DFT results

## MgAgAs-type YAuPb
DFT-PBEsol results
VRH Poisson's ratio: 0.298
polycrystalline longitudinal sound velocity: 3.514 km/s
shear sound speed (polycrystalline): 1.884 km/s
Θ<sub>D</sub> (elastic): 212.9 K

## tetragonal PbSe<sub>2</sub> [P4<sub>2</sub>/mnm]
DFT-PBEsol results
lowest zone-centre optic mode frequency (negative when imaginary): -73.19 cm⁻¹

## trigonal AgCu<sub>2</sub>Al [P-3m1]
DFT-r2SCAN results
cell volume per atom: 13.9 Å3/atom

## Si2GeSn [Fmm2]
DFT-PBE results
cell volume per atom: 26.3 Å3/atom

## CaC2 [I4/mmm], at 10 GPa
HSE06@PBE results
calculated direct gap E<sub>g</sub>,dir: 3.254 eV

## tetragonal B<sub>2</sub>NAs [P-4m2], -1.5% strain applied along the [110] axis
revTPSS results
cell volume per atom: 9.5 Å3/atom

## erlichmanite (OsS<sub>2</sub>)
SCAN results
calculated direct gap E<sub>g</sub>,dir: 0.459 eV

## hexagonal NbC [P-6m2]
DFT-PBE results
DOS within ~0.2 eV of E<sub>F</sub>: 0.832 states/eV per atom
Fermi velocity averaged over the Fermi surface: 3.600 10⁵ m/s
Drude ħω_p (rms average over x, y and z): 5.347 eV
basal-plane Drude plasma energy ħω_p: 5.519 eV
ω<sub>p</sub> ∥ c: 4.984 eV
directionally averaged resistivity–mean free path product: 7.130 10⁻¹⁶ Ω m²

## tetragonal CoPtIrAl<sub>3</sub> [P4mm]
DFT-PBEsol results
density: 11.20 g/cm^3
average nearest-neighbour interatomic distance: 2.539 angstrom
lattice parameter a: 2.860 angstrom
lattice constant c: 9.561 angstrom
⟨d⟩ from the Ir site to its 8 NNs: 2.581 angstrom

## α-B [R-3m]
DFT-PBEsol results
remark: without LO-TO splitting
highest-frequency Γ mode without LO–TO splitting: 1185 cm⁻¹

## rock-salt PbSe [Fm-3m]
WC results
m<sub>e</sub>*: 0.12 mₑ
measured: electron mass = 0.3 m_e (density-of-states)

## cubic ScNi [Pm-3m], at p = 8 GPa
DFT-PBEsol results
lattice parameter a: 3.063 angstrom
density: 5.987 g/cm^3
average nearest-neighbour interatomic distance: 2.653 angstrom
d<sub>min</sub>(Ni–first shell): 2.653 angstrom
longest center-to-vertex distance in the Ni coordination polyhedron: 2.653 angstrom
volume change: -5.737 %
measured: ScNi (Pm-3m) at ambient pressure: a = 3.171 Å (diffraction)

## cubic BeTe [F-43m]
DFT-r2SCAN results
cell volume per atom: 22.7 Å3/atom

## half-Heusler MgPtSb
PET-OMAD-S (machine-learned potential) results
cell volume per atom: 20.6 Å3/atom

## zinc-blende AlP, +1% (001) biaxial strain
DFT-PBEsol results
hole effective mass m<sub>h</sub>* harmonically averaged over directions: 0.341 mₑ
total energy per atom referenced to zero strain: 1.523 meV atom⁻¹
mean in-plane normal stress in the tension-positive convention: 1.215 GPa

## B1 AgCl
PBE+D3(BJ) results
hole effective mass m<sub>h</sub>* harmonically averaged over directions: 0.703 mₑ